Computed values

Formula; Space group; Case; Functional; Remark; Result; observed
barium titanium germanate; Cmm2; -; B3LYP; -; enthalpy of formation -2.7 eV atom⁻¹; -
zinc silicate-I; -; -; vdW-DF-cx; -; calculated band gap E_g 2.9 eV; band gap 5.4 eV (willemite)
Tl2Cd2(SO4)3; P213; -; r2SCAN+D3; D3 may have made this false; calculated min. direct gap 5.10 eV; -
Ca3Cr2Si3O12; Ia-3d; -; revTPSS; -; "C33 291 GPa; C44 79.0 GPa; C66 79.0 GPa"; C44 84 GPa (uvarovite, garnet, single crystal, 298 K)
B2 AlIr; -; structure from r2SCAN relaxation; RPA; -; enthalpy of formation -1.0 eV atom⁻¹; formation enthalpy -185 kJ/mol (give or take 0.018, by direct synthesis calorimetry)
Ba2O18Te3V4; C2/c; -; revPBE+D3; -; "lattice constant a 19.924 angstrom; length of lattice vector b 5.571 angstrom; cell parameter along the c axis 14.815 angstrom; β angle 98.69 degrees"; -
uranium diarsenide; P4/nmm; -; r2SCAN+rVV10; in its own antiferromagnetic order; magnetic moment 0.0 μB/atom; -
diamond-cubic germanium; -; structure from r2SCAN relaxation; LAK; -; calculated band gap E_g 0.8 eV; -